| Formula | Symmetry | Case | Functional | Remark | Result | experiment |
|---|---|---|---|---|---|---|
| Hg$_{3}$S$_{2}$Se | C2/c, #15 | - | DFT-HSE06 | - | calculated band gap 2.36 eV | - |
| NiAgIn$_{4}$ | P4/mmm, #123 | - | DFT-r2SCAN | - | density 8.012 g/cm³; mean distance to the nearest neighbour 2.706 Å; lattice constant a 4.422 Å; lattice constant c 6.632 Å; mean distance from the Ni site to its 8 nearest neighbours 2.677 Å | - |
| InAlN$_{2}$ | P3m1, #156 | at a pressure of 4 GPa | DFT-PBEsol | without LO-TO splitting | top optical phonon 731 cm-1 | - |
| PbZrP$_{2}$O$_{8}$ | P$\bar{3}$m1, #164 | - | DFT-HSE06 | - | energy of formation -2.54 eV/atom | - |
| RbGeH3 | R3m | - | PET-OMAD-S (machine-learned potential) | - | lowest optical phonon at the zone centre (negative if imaginary) 53.07 cm⁻¹ | - |
| NbF$_{4}$ | I4/mmm, #139 | +2% [100] uniaxial strain, lateral dimensions fixed | r²SCAN+rVV10 | - | mean distance to the nearest neighbour 1.945 Å; shortest distance from F to its first shell of neighbours 1.873 Å; longest distance from F to its first shell of neighbours 2.075 Å | - |
| scheelite-type ZrSiO$_{4}$ | - | (001) in-plane biaxial strain of +1.6% | rigid-ion Morse (force field) | without LO-TO splitting | top optical phonon 886 cm-1 | unstrained ZrSiO4 (I41/a): highest zone-centre phonon = 887 cm⁻¹ (298 K, Raman) |
| Mg$_{2}$Zn$_{3}$S$_{2}$Te$_{3}$ | R3m, #160 | - | PET-OMat-S (machine-learned potential) | - | elastic constant C44 4.66 GPa; Poisson's ratio (Hill average) 0.374; longitudinal speed of sound in a polycrystal 3.760 km/s; transverse speed of sound in a polycrystal 1.688 km/s; elastic Debye temperature 188.4 K | - |
| HfFe$_{5}$ | F$\bar{4}$3m, #216 | - | DFT-r2SCAN | - | energy of formation -0.13 eV/atom | - |
| Mg$_{4}$Zn$_{2}$S$_{4}$TeSe | Cm, #8 | - | DFT-HSE06 | - | lowest optical phonon at the zone centre (negative if imaginary) 63.29 cm⁻¹ | - |
| Li2GeSe3 | Imm2 | - | r²SCAN+SOC | - | mean electron mass 0.36 m_e | - |
| Ag$_{5}$Al | P4/mmm, #123 | at a pressure of 3 GPa | DFT-HSE06 | - | density of states within about 0.2 eV of the Fermi level 0.241 states/eV per atom | - |
| In$_{2}$GaAl$_{2}$N$_{5}$ | R3m, #160 | - | AM05 | - | calculated smallest direct gap 0.857 eV | - |
| ZrSi$_{4}$C$_{5}$ | P3m1, #156 | in the TiSi$_{4}$C$_{5}$ lattice | RS-DDH | - | calculated band gap 1.59 eV | - |
| Zn2Mg3Te5 | I-4m2 | - | DFT-HSE06 | - | calculated band gap 2.62 eV | - |
| Ba2GeSe4 | Ama2 | -1.6% biaxial strain in the (001) plane | r²SCAN+SOC | - | calculated band gap 2.05 eV | - |